Q: What does HSE06 give for CrCu2O5 [I41/a]?
A: The calculated band gap E_g is 2.87 eV.

Q: What does r2SCAN+rVV10 give for PSbV [P2] (remark: the magnetic order is undecided)?
A: The largest atomic magnetic moment is 1.02 μB, the μ_0M_s is 0.06 T, the magnitude of the spin polarisation P at the Fermi energy is 10 % and the energy of the lowest non-ferromagnetic order relative to the ferromagnetic state is -1 meV per magnetic atom.

In the lab, Ni(SCN)2 (C2/m) shows an ordered moment of 1.75 μB (for Ni, 1.5 K, neutron powder diffraction).
Q: What does r2SCAN+rVV10 give for Ni(SCN)2 [C2/m]?
A: The largest atomic magnetic moment is 1.46 μB, the μ_0M_s is 0.00 T and the energy of the lowest non-ferromagnetic order relative to the ferromagnetic state is -4 meV per magnetic atom.

Q: What does r2SCAN give for SrRhAl [P-62m]?
A: The V/N is 20.9 Å3/atom.

Q: What does r2SCAN give for MnN2Sc [P4/mmm]?
A: The net magnetic moment μ is 0.00 Bohr magnetons per atom.

Q: What does r2SCAN give for CaFeIn3O4 [Cm]?
A: The density is 6.61 g/cc, the energy relative to the most stable decomposition products is 61 meV per atom and the cohesive energy E_c is 4.51 eV per atom.

Q: What does r2SCAN+rVV10 give for BiMoO3 [P1] (remark: the magnetic order is undecided)?
A: The largest atomic magnetic moment is 0.25 μB, the μ_0M_s is 0.01 T, the magnitude of the spin polarisation P at the Fermi energy is 11 % and the energy of the lowest non-ferromagnetic order relative to the ferromagnetic state is -1 meV per magnetic atom.

Q: What does r2SCAN give for HfMo2Mn [P4/nmm]?
A: The V/N is 16.6 Å3/atom.

Q: What does r2SCAN give for the MnRu(100) surface [Pm-3m]?
A: The surface energy per unit area is 2.46 J m-2.

Q: What does r2SCAN give for monoclinic Gd2Mo3O12?
A: The formation energy is -2.70 eV per atom.

Q: What does r2SCAN give for the Ga4Mn(100) surface [Im-3m]?
A: The surface energy per unit area is 1.52 J m-2.

Task: estimate the r2SCAN result for Co4Ga8Ir [P4/mmm].
Answer: net magnetic moment μ 0.00 Bohr magnetons per atom

Task: estimate the r2SCAN result for O6ReSr2Ti [Fm-3m].
Answer: density 6.86 g/cc, energy relative to the most stable decomposition products 18 meV per atom and cohesive energy E_c 6.18 eV per atom

Q: What does r2SCAN give for FePd2 [Cmmm]?
A: The density is 10.50 g/cc, the energy relative to the most stable decomposition products is 18 meV per atom, the cohesive energy E_c is 4.43 eV per atom and the DOS at the Fermi level is 0.57 per eV per atom.

Q: What does the tool for HSE06 with many-body dispersion give for AlPS4 [P-42c] (scheme: MBD-FI, parts: chains)?
A: The HSE06 chain binding energy without vdW correction is -11 meV/Å.

Task: estimate the r2SCAN+U result for AlCo2InO6 [P21/c].
Answer: formation energy -1.90 eV per atom

Task: estimate the r2SCAN result for Sc3O5 [P-1].
Answer: largest atomic magnetic moment 0.33 μB, μ_0M_s 0.00 T and energy of the lowest non-ferromagnetic order relative to the ferromagnetic state -1 meV per magnetic atom

Q: What does r2SCAN give for LiMnOs3 [P-3m1]?
A: The V/N is 14.6 Å3/atom.

Q: What does r2SCAN give for Bi2NiSe5Sr [Pnma]?
A: The calculated band gap E_g is 0.80 eV.

Q: What does r2SCAN give for Ag3ZnO2 [Pmm2]?
A: The formation energy is -0.57 eV per atom.

Q: What does r2SCAN give for Re4OsC [P-6m2]?
A: The calculated band gap E_g is 0.00 eV.

Task: estimate the r2SCAN result for the (211) surface of TaRu3B [Pm-3m].
Answer: surface energy per unit area 2.92 J m-2

Q: What does r2SCAN give for MgN6NiTi4 [C2/m] (remark: the magnetic order is undecided)?
A: The net magnetic moment μ is 0.05 Bohr magnetons per atom.

Experimentally, ZnSnSb2 (phase not stated) has a density of 5.67 g/cm³ (298 K, X-ray).
Task: estimate the r2SCAN+rVV10 result for ZnSnSb2 [P2/m].
Answer: density 5.55 g/cc, cohesive energy E_c 2.69 eV per atom and DOS at the Fermi level 0.03 per eV per atom